Calculated properties

Task: estimate the DFT (PBEsol) result for CaAu2O4 (space group I4_1/a).
Answer: E_f -1.2 eV atom⁻¹

Q: What does DFT (PBEsol) give for NiWO4 (nickel tungstate) (space group P2/c) (-1% biaxial strain in the (001) plane) (remark: not the ground state)?
A: The cell volume per atom is 10 A^3/atom.
Experimentally, unstrained NiWO4 (P2/c) has a volume of 10.65 Å³/atom (diffraction).

Q: What does optPBE-vdW give for ScNbRh4 (space group F-43m)?
A: The cell volume per atom is 16 A^3/atom.

Q: What does DFT-LDA give for SiGe (space group P-3m1)?
A: The E_f is 0.0 eV atom⁻¹.

Task: estimate the HISS+SOC result for Ba2ReH7 (space group Cm).
Answer: calculated direct gap Eg,dir 2.953 eV

Q: What does HSE12s give for AuPd (space group Pmmn) (on the lattice of AuCu) (remark: doubtful: it relaxed to a cell whose proportions differ from the given one's by over 8%)?
A: The electronic density of states near the Fermi level (within about 0.2 eV) is 0.349 states/eV per atom and the mean Fermi speed is 7.095 10⁵ m/s.

Q: What does PET-MAD-S 1.6 (machine-learned potential) give for MgInAlSe4 (space group I-4) (+0.5% biaxial strain in the (110) plane)?
A: The cell volume per atom is 28 A^3/atom.

Q: What does PBE0-1/3 give for Cu2SiS3 (space group Cmc2_1) (-2% biaxial strain in the (001) plane)?
A: The calculated direct gap Eg,dir is 3.970 eV, the strain energy is 7.252 meV atom⁻¹ and the average in-plane stress (σxx + σyy)/2 (tensile > 0) is -3.329 GPa.
Measurements on unstrained Cu2SiS3 (Cc) find a band gap of 2.56 eV (powder).

Task: estimate the HSE06 hybrid DFT result for Al (space group Fm-3m) (-3.6% uniaxial strain along [111]).
Answer: electronic density of states near the Fermi level (within about 0.2 eV) 0.331 states/eV per atom, mean Fermi speed 16.98 10⁵ m/s and uniaxial stress (tension positive) -3.451 GPa

Task: estimate the DFT (PBEsol) result for BaAuSn (space group P6_3/mmc) (-0.75% biaxial strain in the (11-20) plane) (remark: without LO-TO splitting).
Answer: highest-frequency Γ mode without LO–TO splitting 157 cm-1

Q: What does DFT-LDA give for orthorhombic black phosphorus (-1.5% uniaxial strain along [100])?
A: The cell volume per atom is 18 A^3/atom.
When unstrained P (Cmce) is measured, the volume is 19.03 Å³/atom (293 K, diffraction).

Task: estimate the optPBE-vdW result for TaNbWMo (space group I4/mmm).
Answer: electronic density of states near the Fermi level (within about 0.2 eV) 0.649 states/eV per atom

Task: estimate the DFT-LDA result for TiTa2W (space group C2).
Answer: electronic density of states near the Fermi level (within about 0.4 eV) 1.116 states/eV per atom

Task: estimate the DD-RSH-CAM result for Zn2Si2PAs3 (space group C2) (+2% biaxial strain in the (001) plane).
Answer: calculated direct gap Eg,dir 1.822 eV

Q: What does HSE06 hybrid DFT give for ZrCuPdAl (space group F-43m)?
A: The electronic density of states near the Fermi level (within about 0.2 eV) is 0.281 states/eV per atom and the mean Fermi speed is 5.321 10⁵ m/s.

Task: estimate the r2SCAN meta-GGA result for CaMnRhP2 (space group I-4m2) (+0.5% uniaxial strain along [100]).
Answer: lowest optical phonon frequency at Γ (imaginary shown as negative) 171.5 cm-1